Simulation summary

## α-PbO2-type germanium oxide(100) surface (Pbcn), thickness t = 8.7 Å
PBE results
calculated direct gap Eg,dir: 1.947 eV
observed: bulk GeO2 (rutile, P42/mnm): band gap = 4.68 eV (10 K, optical absorption)

## trigonal magnesium silicon nitride (P3m1)
PBE results
bulk elastic modulus: 148 GPa
observed: MgSiN2 (Pna21): bulk modulus = 184 GPa (powder)

## monoclinic ordered Hf₀.₄Zr₀.₂Ti₀.₄S₂ (C2), sheet, 2-layer-thick film
rev-vdW-DF2 results
VBM depth below vacuum: 6.37 eV

## Cd3F2Cl4 (I4/mmm)
SevenNet-0 (machine-learned potential) results
E_form: -1.38 eV/atom

## trigonal ordered In₀.₇₅Ga₀.₂₅Se₀.₅S₀.₅ (P3m1), neutral Va_In center (site 2 of 3), in-plane strain: +1.5% biaxial, plane: (0001), cell size: 32 atoms, μi = μi(pure element)
PBE+D3 results
remark: doubtful: it includes the strain energy of another functional's geometry
defect formation energy: 2.60 eV

## Mg5Al3 (Amm2), Zn substituting for Al (site 2 of 3), 1 in 24
PBE+D3(BJ) results
remark: doubtful: it includes the strain energy of another functional's geometry
ΔE_sub: -0.13 eV

## TiTa2Co9 (Cmmm)
PBE results
DOS within ~0.4 eV of EF: 1.192 states/eV per atom

## Ni3PtGe2Si2 (Pm)
PET-OMat-S (machine-learned potential) results
bulk elastic modulus: 145 GPa

## monoclinic titanium orthosilicate (P2), Ga_Si center (site 2 of 2), 1 of 6 replaced
PBEsol results
total spin moment ms of the cell: 0.999 μB
largest local magnetic moment (spin contribution): 0.137 μB

## Sb5As3 (R3m)
SevenNet-l3i5 (machine-learned potential) results
bulk elastic modulus: 33 GPa

## tetragonal ordered ZrGe₀.₅Si₀.₅O₄ (I4̄), Ta_Zr center (site 1 of 2), 1 of 4 replaced
LDA results
total spin moment ms of the cell: 1 μB
largest local magnetic moment (spin contribution): 0.663 μB

## trigonal HfTaSe₄ (P3̄m1), neutral Va_Ta center, vs. pure elements, 24 atoms/cell
rev-vdW-DF2 results
defect formation energy: 3.05 eV

## 2H-WSSe (P6₃mc), sheet, 2-layer-thick film
HSE06@PBE results
remark: doubtful
VBM depth below vacuum: 4.50 eV

## monoclinic ordered Hf₀.₅Ti₀.₅O₂ (P2₁)
PBEsol results
unit-cell edge length a: 4.945 Å
length of lattice vector b: 5.033 Å
unit-cell parameter c: 5.113 Å

## SiGe (P-3m1), (11-20) surface, 9.9 Å film, hydrogen-capped
LDA results
VBM depth below vacuum: 4.71 eV

## cubic nickel (Im3̄m)
LDA results
magnetic moment: 0.41 μB per atom
observed: Ni (bcc, Im-3m): saturation moment per atom = 0.52 μB (film under 3.5 nm thick on GaAs(001))

## cubic Ti₄C₃N (Pm3̄m), F_N center, 1 of 4 replaced
LAK results
DOS within ~0.4 eV of EF: 0.240 states/eV per atom

## Ga3Al2As4Sb (Cm), Si substituting for As (site 2 of 4), 1 in 12
PBEsol results
ΔE_sub: 1.16 eV

## cubic Si₁₅P (F4̄3m)
PBEsol results
calculated HOMO-LUMO energy gap ΔEHL: 0.000 eV

## VRu2Fe (Fm-3m), Ta substituting for V, 25% Ta
PBEsol results
unit-cell edge length a: 5.960 Å
mean distance between the dopant and its 8 nearest neighbours: 2.623 Å
change in average atomic volume: 2.682 %

## trigonal ZrSSe (P3m1), sheet, 1-layer slab
HSE06@PBE results
calculated band-gap energy: 1.51 eV
observed: bulk ZrSSe (alloy, P-3m1): band gap = 1.32 eV (optical absorption)

## tetragonal ordered NaCl₀.₂Br₀.₈(100) surface (I4/mmm), thickness t = 8.4 Å
PBE results
surface energy per unit area: 0.25 J m-2

## WMoS2Se2 (P3m1), Nb substituting for W (site 2 of 2), 1 in 8
r²SCAN+D3(BJ) results
unit-cell edge length a: 3.246 Å
unit-cell parameter c: 25.23 Å
mean distance between the dopant and its 6 nearest neighbours: 2.496 Å
change in average atomic volume: 0.146 %

## InPb4Te5 (I4/mmm), (100) surface, 6.8 Å film
PET-MAD-S 1.6 (machine-learned potential) results
surface energy per unit area: 0.45 J m-2

## trigonal Al₂InGa₃Sb₆(101̄0) surface (P31m), thickness t = 13.1 Å
HSE06 results
calculated band-gap energy: 1.27 eV

## Fe3HgC (Pm-3m)
PBEsol results
magnetic moment: 1.31 μB per atom

## monoclinic MnNiCl₂Br₂ (C2/m), sheet, 1-layer slab
LDA results
remark: doubtful: it includes the strain energy of another functional's geometry
E_form: -0.79 eV/atom

## BiSbTe₃, sheet
PBEsol results
VBM depth below vacuum: 5.13 eV

## trigonal ordered Mg₀.₅Zn₀.₅S₀.₅Se₀.₅ (P3m1)
PBE results
unit-cell edge length a: 4.034 Å
unit-cell parameter c: 6.642 Å

## monoclinic ordered Zr₀.₂₅Ti₀.₇₅N (C2/m)
r2SCAN results
DOS within ~0.4 eV of EF: 0.392 states/eV per atom

## tetragonal TiCu (P4/nmm), -1.5% biaxial strain in the (001) plane
LDA results
DOS within ~0.4 eV of EF: 0.573 states/eV per atom

## trigonal TiTaNbC₃ (P3m1), vanadium on the tantalum site, 1 of 4 replaced
PBEsol results
DOS within ~0.4 eV of EF: 0.347 states/eV per atom